Task: estimate the PBE result for a (10-10) thin film of hafnium monosilicide (HfSi) (~13 Å thick, outermost Si replaced by C).
Answer: mean density of states in a window of roughly ±0.2 eV centred on E$_F$ 0.329 states/eV per atom

Task: estimate the PET-MAD-S 1.6 (machine-learned potential) result for Pb$_4$SnSe$_5$ (I4/mmm).
Answer: elastic modulus C$_{44}$ 12.81 GPa, Poisson's ratio from the Hill-averaged bulk and shear moduli 0.294, polycrystalline P-wave velocity 3.197 km s⁻¹, polycrystalline shear wave velocity 1.726 km s⁻¹ and Debye temperature Θ$_D$ from the average sound velocity 186.3 K

Q: What does r2SCAN give for the (110) face of TiNbRu$_2$ (Fm-3m) (8.8 Å thick film) (remark: doubtful: it includes the strain energy of another functional's geometry)?
A: The surface energy γ is 2.24 J/m^2.

Task: estimate the WC result for MnCo (P-6m2).
Answer: atomic volume 10.1 Å^3/atom

Task: estimate the r2SCAN result for the (11-20) surface of ScInO3 (R3c) (10.8 Å film).
Answer: surface energy γ 1.56 J/m^2

Q: What does LDA give for the (111) face of fluorite-type nickel disilicide (6.2 Å thick film)?
A: The surface energy γ is 1.32 J/m^2.

Task: estimate the revPBE result for the (001) face of ordered Ge$_{0.5}$Si$_{0.5}$O$_2$ (P-42$_1$m) (5.6 Å thick film).
Answer: ionization potential 7.83 eV

Q: What does PBEsol give for a neutral S antisite on the Cu site (10-fold site) in KCu$_3$S$_2$ (C2/m) (36 atoms per supercell)?
A: The average nearest-neighbor outward relaxation at the defect site is 0.107 Å and the maximum host-atom displacement is 1.661 Å.

As measured, the (110) surface of GaAs (F-43m) has an ionisation energy of 5.47 eV ((110) face).
Q: What does HSEsol give for the (110) surface of zinc-blende GaAs (F-43m) (12.1 Å film)?
A: The ionization potential is 5.38 eV.

Q: What does rVV10 give for Bi substituting for Te (site 1 of 2) in a sheet of GeSb2Se2Te2 (1 in 8)?
A: The substitution energy E$_{sub}$ is 0.73 eV.

Q: What does PBEsol give for the (001) face of PdSn$_4$ (Ccce) (6.4 Å thick film)?
A: The surface energy γ is 0.76 J/m^2.

Experiment gives ZrO2 (tetragonal, P42/nmc) a mean surface energy of 0.9 J/m² (nanostructure, surface enthalpy, nanocrystalline samples, area from XRD crystallite size, oxide melt solution calorimetry).
Q: What does revPBE give for the (100) surface of ZrO2 (P42/nmc) (5.4 Å film)?
A: The surface energy γ is 1.49 J/m^2.

Task: estimate the r²SCAN+SOC result for ordered PtGe$_{0.375}$Si$_{0.625}$ (Pm).
Answer: mean density of states in a window of roughly ±0.4 eV centred on E$_F$ 0.260 states/eV per atom

Task: estimate the r²SCAN+D3(BJ)-ATM result for MgAu$_2$Al (P6$_3$/mmc) (remark: doubtful: it includes the strain energy of another functional's geometry).
Answer: E$_f$ -0.52 eV/atom

Task: estimate the MACE-MPA-0 (machine-learned potential) result for the (010) surface of Li2TaNbO6 (Amm2) (13.1 Å film).
Answer: surface energy γ 0.29 J/m^2

Experimentally, SrHg (Pm-3m) has a volume of 30.93 Å³/atom (diffraction).
Q: What does PBEsol give for SrHg (R-3m)?
A: The atomic volume is 30.1 Å^3/atom.

Q: What does r2SCAN give for the (100) face of ordered Hf$_{0.75}$Zr$_{0.25}$N (Imm2) (7.8 Å thick film)?
A: The work function Φ is 4.11 eV.

Q: What does PBEsol give for a neutral interstitial H atom in SnSi$_5$C$_6$ (P3m1) (36-atom supercell, elemental reference states) (remark: doubtful: it includes the strain energy of another functional's geometry)?
A: The E$_{form}$ is 1.96 eV.

Task: estimate the PBE result for the (100) face of ordered SrZr$_{0.5}$Ti$_{0.5}$O$_3$ (I4/m) (5.7 Å thick film).
Answer: CBM depth below vacuum 1.86 eV

In the lab, bulk MgTi2O5 (Cmcm) shows a band gap of 3.6 eV (298 K).
Task: estimate the PBEsol result for the (001) face of pseudobrookite magnesium dititanate (15.0 Å thick film).
Answer: calculated smallest direct gap 2.649 eV

Task: estimate the PBEsol result for the (100) face of KAuS (Cmcm) (9.4 Å thick film).
Answer: ionization potential 4.30 eV

Q: What does LDA give for a neutral Cu antisite on the Cr site in copper chromium disulfide (CuCrS$_2$) (R3m) (28 atoms per supercell) (remark: doubtful: the moment doesn't fit the electron count, so bands are partly filled on this k-mesh)?
A: The total magnetization of the cell is 16.14 Bohr magnetons and the largest on-site spin moment is 3.001 Bohr magnetons.

Q: What does r2SCAN give for a Se-on-Sb substitution in ordered Ga$_{0.5}$Al$_{0.5}$Sb$_{0.5}$As$_{0.5}$ (R3m) (substitution level 1/7)?
A: The substitution energy E$_{sub}$ is 0.00 eV.

Q: What does LDA give for ZrMo$_2$N$_3$ (P6$_3$22)?
A: The a is 5.013 Å, the cell parameter along the c axis is 5.705 Å, the ρ$_{calc}$ is 8.697 g/cm3, the average distance from each atom to its closest neighbor is 2.182 Å and the shortest interatomic contact is 2.167 Å.

Task: estimate the r2SCAN result for a P-on-Se substitution (next to 1 Mg and 3 Zn) in ordered Mg$_{0.5}$Zn$_{0.5}$Se (P3m1) ((0001)-oriented, in-plane biaxial strain of -0.8%, 1 of 18 sites doped) (remark: doubtful: it includes the strain energy of another functional's geometry).
Answer: substitution energy E$_{sub}$ 2.57 eV

Task: estimate the PBEsol result for ordered Cs$_{0.25}$Na$_{0.25}$K$_{0.5}$Cl (Amm2).
Answer: E$_f$ -1.82 eV/atom

Task: estimate the PBEsol result for a neutral As-on-Al antisite (next to 4 As) in Al3PAs2 (I-4m2) (54-atom cell, from the pure elements).
Answer: E$_{form}$ 2.29 eV

Task: estimate the HSE06@PBE result for the (0 1 0) Cd3SSeTe surface (Cm, No. 8) (slab thickness = 4.3 Å).
Answer: calculated smallest direct gap 2.821 eV

Q: What does HSE06 give for the (110) face of Nowotny–Juza LiCdAs (11.2 Å thick film)?
A: The calculated smallest direct gap is 1.047 eV.

Task: estimate the PBE+D3(BJ) result for the (10-10) face of PbCdS$_2$ (R-3m) (5.8 Å thick film) (remark: doubtful: it includes the strain energy of another functional's geometry).
Answer: surface energy γ 0.70 J/m^2

Q: What does MS2 give for a 2D form of Al$_5$GaSe$_6$ (remark: doubtful)?
A: The ionization potential is 5.98 eV.

Task: estimate the LDA (VWN) result for the (110) surface of PtNiAl2 (Pmmm) (6.4 Å film).
Answer: calculated bandgap energy 0.00 eV